Simulation summary

TlScGeBr6 in P312 was studied in DFT (r2SCAN), where its lowest optical-branch frequency at the BZ center (negative for an imaginary mode) equals 17.17 cm-1, its relative permittivity εr (electronic contribution, averaged over directions) equals 4.243 and its orientationally averaged refractive index in the long-wavelength limit equals 2.060.
In experiments on CdSe0.6Te0.4 (hexagonal, P63mc), the band gap is 1.55 eV (film, optical absorption). Within hybrid DFT (HSE06), ordered CdSe0.6Te0.4 in Imm2 is found to have a calculated band gap of 1.3 eV.
Within DFT (r2SCAN), La6LuScO2 in Fm-3m is found to have a density of states N(E) averaged over approximately EF ± 0.2 eV of 0.829 states/eV per atom.
Within WC, HgAu2GeS2Te2 in Fmm2 (remark: without LO-TO splitting) is found to have a highest optical phonon frequency at Γ of 324 cm-1.
VP2 in C2/m was studied in BEEF-vdW, where its density of states N(E) averaged over approximately EF ± 0.2 eV equals 0.158 states/eV per atom.
Within MS-PBEl, CuZr3Mg2 in P4/mmm (remark: doubtful: it includes the strain energy of another functional's geometry) is found to have an enthalpy of formation of 0.0 eV/atom.
AgSbSn in Amm2 was studied in OFR2 (remark: doubtful: it includes the strain energy of another functional's geometry), where its enthalpy of formation equals 0.1 eV/atom.
Within RS-DDH, AlBN2 in Pm (+2% uniaxial strain parallel to [100]) is found to have a calculated band gap of 3.4 eV.
Mg6S5Se in C2/m was studied in DFT (r2SCAN), where its lattice parameter a equals 6.430 Å, its lattice parameter b equals 11.14 Å, its unit-cell parameter c equals 6.428 Å, its density equals 2.947 g/cc, its average nearest-neighbor distance ⟨dNN⟩ equals 2.587 Å and its conventional-cell β equals 109.5 degrees.
Al7Pt in P2/m was studied in SCAN, where its density of states N(E) averaged over approximately EF ± 0.2 eV equals 0.346 states/eV per atom.
InZnLaEu in Imm2 was studied in hybrid DFT (HSE06), where its calculated band gap equals 0.0 eV.
Within HSEsol+SOC, ordered Mg0.5Cd0.5PbP2 in I-4 is found to have a calculated minimum vertical band gap of 0.520 eV.
ZnCuSr2 in R3m (+3.6% strain along the [11-20] axis, no transverse cell relaxation) was studied in DFT (r2SCAN), where its density of states N(E) averaged over approximately EF ± 0.2 eV equals 0.682 states/eV per atom, its mean Fermi speed equals 5.164 10⁵ m/s, its ΔE vs. the undeformed cell equals 5.116 meV atom⁻¹ and its uniaxial stress (+ tensile, − compressive) equals 1.364 GPa.
Within SCAN, HfAlSe in P4/nmm is found to have an enthalpy of formation of -0.8 eV/atom.
Within mBEEF, WC-type HfS in P-6m2 (-2.4% biaxial strain in the (11-20) plane) is found to have a cell volume per atom of 16 Å3/atom.
Within optB88-vdW, NbTiGe in I4/mmm is found to have a cell volume per atom of 17 Å3/atom.